First-principles data

Formula; Symmetry; System; Theory; Remark; Result; experiment
TiSnO4; -; (010) film, about 10 Å thick ({110} on the underlying tetragonal axes); RPBE+U; -; theoretical lowest direct bandgap 1.613 eV; -
TiTaAl4; P2/m; (100) surface, 12.1 Å film; PET-OMat-S (machine-learned potential); -; surface formation energy 1.7 J m-2; -
monoclinic Cu2GeS3; -; -; r2SCAN; -; "lattice constant a 6.421 Å; unit-cell parameter b 11.21 Å; c-axis lattice parameter 6.441 Å; density 4.484 g/cm³; nearest-neighbor distance averaged over all atoms 2.246 Å; conventional unit cell angle β 109.0 °"; a = 5.3 Å (on the paper's own axes), density 4.36 g/cm³
S2W; -; neutral S_W center in a sheet, W-rich environment, 36 atoms per supercell; PET-OMat-S (machine-learned potential); -; defect formation enthalpy ΔH_f 7.1 eV; -
ZnGePAs; R3m; -; PBE; -; E_form -0.1 eV/atom; -
tetragonal As2BaFe2; -; (100)-oriented surface, film thickness 3.9 Å; PBEsol; doubtful; "nearest-neighbor distance averaged over all atoms 2.443 Å; slab thickness between the outermost nuclei 3.422 Å; minimum interatomic distance 2.239 Å"; -
AlGa2In2N6Sc; P1; -; PET-OMat-S+D3(BJ) (machine-learned potential); -; E_form -0.7 eV/atom; -
SeTe; P4/mmm; -; PBEsol; doubtful; ΔH_mix from the Cmmm end members Te and Se -3.554 meV per atom; -
Ga2AlSbAs2; C2; -; PBE; -; m_e* 0.05 mₑ; -
BiO4V; P4/nbm; -; PBEsol; -; volume 12 Å³ per atom; BiO4V (Pbcn): volume 13.44 Å³/atom (diffraction)
Al8As6BInSb4; Pm; -; PW91; doubtful: it includes the strain energy of another functional's geometry; E_form -0.2 eV/atom; -
SnSSe; P3m1; Te substituting for Se (site 2 of 3), 1 in 12; HSE06; -; "theoretical widest DOS gap near the Fermi level E_F 0.846 eV; theoretical gap between the highest occupied and lowest unoccupied levels 0.846 eV"; SnSSe (alloy, P-3m1): band gap 1.59 eV (nanostructure, diffuse reflectance)
OZn; -; film, in (100) orientation,, roughly 11 Å in thickness, outermost Zn sites occupied by Mg; r2SCAN; -; electron affinity χ 3.4 eV; -
Cu2Ti; Cmcm; (001)-oriented surface, film thickness 4.4 Å; PET-OMAD-S (machine-learned potential); doubtful; surface formation energy 1.7 J m-2; -
S4SnZr; P2/m; 2D form, 2-layer slab; PBE+D3(BJ); -; valence band maximum below the vacuum level 6.6 eV; -
Mo3S8W; Cm; -; PBE; -; direction-averaged hole mass m_h (harmonic mean) 0.655 mₑ; -
HgKSb; P-6m2; -; revPBE+D3(BJ); -; volume 34 Å³ per atom; -
AsCd; Pbca; (001)-oriented surface, film thickness 4.1 Å; PBE+D4; doubtful: it includes the strain energy of another functional's geometry; surface formation energy 0.6 J m-2; -
HfO4Si; Ima2; -; PBE0@PBE; -; theoretical band gap 6.9 eV; HfO4Si (amorphous): band gap 6.0 eV
HfO8Sn3; P2/m; N_O center (site 3 of 4), 12.5% N substitution; PBE; -; "lattice constant a 4.868 Å; unit-cell parameter b 3.248 Å; c-axis lattice parameter 9.745 Å; mean distance between the dopant and its 3 nearest neighbours 2.140 Å; change in cell volume per atom 1.949 %"; -
CuGaTe2; R-3m; (11-20)-oriented surface, film thickness 6.0 Å; rSCAN; -; density of states N(E) averaged over approximately E_F ± 0.2 eV 0.669 states/eV per atom; -
Cd3SeTe2; P3m1; neutral Cd vacancy (next to 1 Se and 3 Te), 24-atom cell, from the pure elements; PET-OMat-S+D3(BJ) (machine-learned potential); -; defect formation enthalpy ΔH_f 2.4 eV; -
vaesite (NiS2); -; (001)-oriented surface, film thickness 8.3 Å; LDA; -; density of states N(E) averaged over approximately E_F ± 0.2 eV 0.601 states/eV per atom; -
Cl4PdPt; Pc; 2D form, 2-layer slab; PBE+D3(BJ); -; "nearest-neighbor distance averaged over all atoms 2.312 Å; height difference Δz between the highest and lowest atoms 9.893 Å; mean interlayer spacing ⟨d⟩ 5.011 Å"; -
OTl2; R-3m; 2D form, 4-layer slab; HSE06; -; valence band maximum below the vacuum level 5.1 eV; -
Bi4S3Se3; P2/m; -; PBE+D3(BJ); -; theoretical band gap 0.3 eV; -
arsenolamprite (As); -; 2D form, 2-layer slab; r2SCAN+D4; -; valence band maximum below the vacuum level 4.6 eV; -
InN6Sc4Y; Cmmm; neutral V_N center (site 2 of 4), pure-element reservoirs, 24-atom supercell; PBEsol; doubtful: it includes the strain energy of another functional's geometry; defect formation enthalpy ΔH_f 2.0 eV; -
Cd4Se2STe; Amm2; -; Stillinger-Weber (force field); -; volume 28 Å³ per atom; -
HfSe3TeZr; Pm; 2D form, 1 monolayer; PBE; doubtful: it includes the strain energy of another functional's geometry; E_form -1.2 eV/atom; -
BrCl5Cs2Ti; I4mm; -; LDA; -; volume 27 Å³ per atom; -
InGaAs2; P3m1; neutral As-on-Ga antisite, 36-atom cell; HSE06; -; highest spin magnetic moment among all atomic sites 0.001 μ_B; -